Computed values

* PF<sub>3</sub> (Ama2), P = 0.5 GPa: PBEsol+D3(BJ) atomic volume 13.7 A^3/atom
* L12 ZrIr3 (Pm-3m): HSE06 hybrid DFT atomic volume 15.3 A^3/atom; vs measured: volume = 15.29 Å³/atom (diffraction)
* Li<sub>2</sub>La<sub>4</sub>Pd<sub>3</sub>Pt<sub>3</sub> (I4/mmm): DFT (PBEsol) atomic volume 20.4 A^3/atom
* RuSi<sub>2</sub> (Fm-3m): HSE06 hybrid DFT atomic volume 14.7 A^3/atom
* Ti<sub>6</sub>N (P-31m): DFT (PBEsol) atomic volume 15.0 A^3/atom
* A15 V<sub>3</sub>Ir, (111) in-plane biaxial strain of +2.4%: PET-OMAD-S (machine-learned potential) atomic volume 13.6 A^3/atom; vs measured: unstrained V3Ir (Pm-3n): volume = 13.70 Å³/atom (diffraction)
* CrSn<sub>2</sub> (I4/mmm): r2SCAN meta-GGA atomic volume 18.5 A^3/atom; vs measured: CrSn2 (Fddd): volume = 19.60 Å³/atom (diffraction)
* luzonite Cu<sub>3</sub>AsS<sub>4</sub>: MACE-MPA-0 (machine-learned potential) atomic volume 18.6 A^3/atom; vs measured: Cu3AsS4 (Pmn21): volume = 18.37 Å³/atom (diffraction)